{"compound": "monoclinic ordered Na₀.₅Li₁.₅BeTe₂", "space_group": "Cm, no. 8", "method": "hybrid DFT (HSE06)", "mean separation ⟨d⟩ between tellurium and its 2 closest neighbors [Å]": 2.475}
{"compound": "cubic AlZnCuPd", "space_group": "F4̄3m, no. 216", "method": "r2SCAN+rVV10", "electronic DOS in a window of about ±0.2 eV centered on the Fermi energy [states/eV per atom]": 0.258, "average Fermi velocity [10⁵ m/s]": 12.25}
{"compound": "tetragonal InLaO", "space_group": "P4/nmm, no. 129", "method": "DFT (r2SCAN)", "formation energy per atom [eV/atom]": -2.28}
{"compound": "cubic Mo₂TaTi", "space_group": "F4̄3m, no. 216", "method": "DFT (PBEsol)", "bulk modulus B [GPa]": 217}
{"compound": "BeInAlTeSe3", "space_group": "P1", "method": "DFT (PBEsol)", "calculated electronic band gap [eV]": 1.22}
{"compound": "ScBrI2", "space_group": "P21/m", "method": "DFT (PBEsol)", "speed of sound (shear waves, polycrystal) [km s⁻¹]": 1.232, "θD from the mean sound velocity [K]": 121.0}
{"compound": "hexagonal HfSi", "space_group": "P6₃/mmc, no. 194", "method": "vdW-DF3-opt2", "remark": "doubtful", "average Fermi velocity [10⁵ m/s]": 4.822}
{"compound": "AlBAs2", "space_group": "P-4m2", "system": "+0.75% biaxial strain in the (001) plane", "method": "DFT (PBEsol)", "calculated minimum direct energy gap [eV]": 0.394}
{"compound": "GaNbO4", "space_group": "I-4", "system": "+2% uniaxial strain along [110]", "method": "GW (G0W0@HSE06)", "calculated minimum direct energy gap [eV]": 7.547}
{"compound": "MgGeN2", "space_group": "R3m", "method": "DFT (PBEsol)", "elastic tensor component C33 [GPa]": 299.5, "elastic tensor component C44 [GPa]": 51.79, "Voigt-Reuss-Hill Poisson ratio ν_VRH": 0.284, "longitudinal sound speed in the polycrystalline material [km s⁻¹]": 7.303, "speed of sound (shear waves, polycrystal) [km s⁻¹]": 4.011, "θD from the mean sound velocity [K]": 581.8}
{"compound": "tetragonal LiN₃", "space_group": "I4/mcm, no. 140", "method": "PET-MAD-S 1.6 (machine-learned potential)", "formation energy per atom [eV/atom]": -0.09, "experiment": "LiN3 (C2/m): formation enthalpy = 10.8 kJ/mol (298 K)"}
{"compound": "orthorhombic InMo₃", "space_group": "Cmmm, no. 65", "method": "LAK", "calculated electronic band gap [eV]": 0.00}
{"compound": "CdPbTe2", "space_group": "R3m", "method": "HISS", "volume per atom [Å3/atom]": 40.2}
{"compound": "trigonal Ru₂SrO₆", "space_group": "P3̄1m, no. 162", "system": "[11̄00]–[0001] shear strain: +1.5%", "method": "PET-OMAD-S (machine-learned potential)", "remark": "without LO-TO splitting", "maximum zone-center phonon frequency (no LO-TO splitting) [cm⁻¹]": 718, "experiment": "unstrained Ru2SrO6 (layered hexagonal, Ru honeycomb, P-31m): highest zone-centre phonon = 632.5 cm⁻¹ (powder, 300 K, polarized Raman)"}
{"compound": "L21 AlFeCo₂", "system": "-2% equibiaxial strain in (001)", "method": "r2SCAN+rVV10", "electronic DOS in a window of about ±0.2 eV centered on the Fermi energy [states/eV per atom]": 0.250, "average Fermi velocity [10⁵ m/s]": 6.497, "spin polarization near EF [%]": 48.19, "highest spin moment of any atom [Bohr magnetons]": 2.926, "E(ε) − E(0) [meV atom⁻¹]": 8.560, "average in-plane stress (tensile positive) [GPa]": -6.238, "experiment": "CoFe0.5Al0.5 (Pm-3m): ordered moment = 2.68 μB (film, 10 nm, for Fe, 300 K, XMCD sum rules)"}
{"compound": "cubic FeMoHf₂", "space_group": "Fm3̄m, no. 225", "method": "DFT (r2SCAN)", "lowest ω_opt(Γ) (< 0 if imaginary) [cm⁻¹]": 151.3}